Computed values

DFT-PBE run on Ga₂NAs (space group P3m1, #156) finished: volume = 17.4 Å³ per atom
SevenNet-l3i5 (machine-learned potential) run on Ni2MnAl (space group P4/mmm) finished: volume = 12.0 Å³ per atom
DFT-PBE run on Al₅Pt₂NiCoRu (space group Amm2, #38) finished: volume = 13.4 Å³ per atom
PBEsol+D3 run on Ga4Al2AsP5 (space group P1) finished: volume = 20.7 Å³ per atom
PET-OMat-S+D3(BJ) (machine-learned potential) run on Zn₂MgS₃ (space group R3m, #160) finished: volume = 20.4 Å³ per atom
PET-OMAD-S (machine-learned potential) run on Pd₂CuPAs (space group Pmm2, #25) finished: volume = 17.1 Å³ per atom
DFT-PBEsol run on BaPbTi2O6 (space group I4mm) finished: volume = 12.6 Å³ per atom
DFT-PBEsol run on galena (PbS) finished: volume = 25.8 Å³ per atom; vs lab value: volume = 25.98 Å³/atom (200 K, diffraction)
MACE-MPA-0 (machine-learned potential) run on ordered HfTa₀.₅Nb₀.₅N₂ (space group Pmm2, #25) finished: volume = 11.2 Å³ per atom
DFT-PBEsol run on baddeleyite-type NbNO (space group P2₁/c, #14) finished: volume = 10.5 Å³ per atom; vs lab value: volume = 10.65 Å³/atom (diffraction)
DFT-PBEsol run on Pb2CdS2Se (space group P-3m1) finished: volume = 24.3 Å³ per atom
PET-OMat-S (machine-learned potential) run on YSc2Al2N5 (space group C2/m) finished: volume = 11.0 Å³ per atom
PBE+D3(BJ) run on W₃S₅Se (space group Cm, #8) finished: volume = 17.8 Å³ per atom
SevenNet-0+D3(BJ) (machine-learned potential) run on ordered Sn₀.₅Si₀.₅O₂ (space group P2₁, #4) (remark: doubtful: it relaxed to a cell whose proportions differ from the given one's by over 8%) finished: volume = 14.4 Å³ per atom
DFT-PBE run on CsCl-type AuMg finished: volume = 18.1 Å³ per atom; vs lab value: volume = 17.31 Å³/atom (diffraction)
DFT-PBEsol run on CrB-type CaSi (space group Cmcm, #63) finished: volume = 23.1 Å³ per atom; vs lab value: volume = 24.22 Å³/atom (diffraction)